compound; space group; case; experiment; theory; remark; result
In2Ga5As7; P1; -2.4% equibiaxial strain in (100); -; r2SCAN; -; mean atomic volume 24 Å^3/atom
CuCdO2; P3m1; -; -; PBEsol; -; calculated energy band gap 0.0 eV
Ba3ZrTi2O9; P4/mmm; +4.5% shear strain between [110] and [001]; -; MACE-MPA-0 (machine-learned potential); doubtful: the cells may differ in a second way, such as a distortion that only some of them made, so their differences needn't come from the stated change; E(ε) − E(0) -3.451 meV/atom
La2BiAlO6; P4/mmm; -; -; LDA; doubtful: it includes the strain energy of another functional's geometry; ΔEf -2.7 eV atom⁻¹
Sc4AlN5; C2/m; -; -; HSE03; -; calculated smallest direct gap 2.207 eV
Ga2AlAs3; P3m1; -; -; rSCAN; -; calculated smallest direct gap 1.230 eV
rutile NiF2; P42/mnm; -; band gap 9.0 eV; PBE+U; -; calculated smallest direct gap 4.776 eV
GeSi3O8; P2/m; -2.4% uniaxial strain along [100]; -; PBE; -; "unit cell dimension a 4.199 Å; length of lattice vector b 2.767 Å; c 8.716 Å; mass per unit volume 4.672 g/cm^3; mean nearest-neighbour distance 1.808 Å; minimum first-shell distance around Ge 1.861 Å"
MnNbSi2; P21; -; -; MACE-MPA-0 (machine-learned potential); -; ΔEf -0.4 eV atom⁻¹
Ga3AlAs4; I-42m; +1% equibiaxial strain in (100); -; PBEsol; -; "E(ε) − E(0) 1.489 meV/atom; average in-plane stress (tensile positive) 1.075 GPa"
Mo2S2SeTe; P3m1; under biaxial strain of +1% in the (0001) plane, other dimensions fixed; -; LDA; -; lowest ω_opt(Γ) (< 0 if imaginary) 27.57 cm^-1
wurtzite InP; P63mc; -1% biaxial strain in the (11-20) plane; InP (P63mc): band gap 1.42 eV (nanostructure, 300 K, photoluminescence); HSE06@PBE; -; calculated energy band gap 1.5 eV